Computed values

PET-MAD-S 1.6+D3(BJ) (machine-learned potential) gives InSb3Se2Te4 (Pm) a bulk modulus K of 31 GPa. Measurements on TiAl3 (I4/mmm) find a bulk modulus of 97 GPa (ultrasonic pulse echo). r2SCAN predicts that titanium trialuminide (TiAl3) (Pmm2) has a bulk modulus K of 109 GPa. MACE-MPA-0 (machine-learned potential) gives Zn6CuO7 (Imm2) a bulk modulus K of 125 GPa. PET-OMat-S (machine-learned potential) predicts that Pb5Sn6Si (P1) has a bulk modulus K of 31 GPa. GFN1-xTB (tight binding) gives Ga7P4As3 (R3m) a bulk modulus K of 63 GPa. MACE-MPA-0 (machine-learned potential) gives Al2WTi (Cmmm) a bulk modulus K of 185 GPa. Stillinger-Weber (force field) predicts that Cd4TeSe2S (P-42m) has a bulk modulus K of 52 GPa. PBEsol predicts that L12-ordered Fe3Pt has a bulk modulus K of 184 GPa. PBEsol gives TaZr (Cmmm) a bulk modulus K of 142 GPa. MACE-MPA-0 (machine-learned potential) predicts that pyrochlore lutetium hafnate has a bulk modulus K of 193 GPa. PET-OMAD-S (machine-learned potential) predicts that Zr3Si3N8 (R3) has a bulk modulus K of 157 GPa. PBEsol gives SnSi3O8 (C2) a bulk modulus K of 10 GPa. In the lab, RbI (Pm-3m) shows a bulk modulus of 13.7 GPa (extrapolated to zero pressure, where this structure is unstable, at 300 K, by x-ray diffraction under compression, on a polycrystal). PBE predicts that CsCl-type rubidium iodide has a bulk modulus K of 11 GPa. GFN1-xTB (tight binding) predicts that In5P3As2 (R3m) has a bulk modulus K of 61 GPa. PBEsol predicts that GaIn2Sb3 (P3m1) has a bulk modulus K of 45 GPa. PBE predicts that Al4SbAs3 (P-43m) has a bulk modulus K of 61 GPa.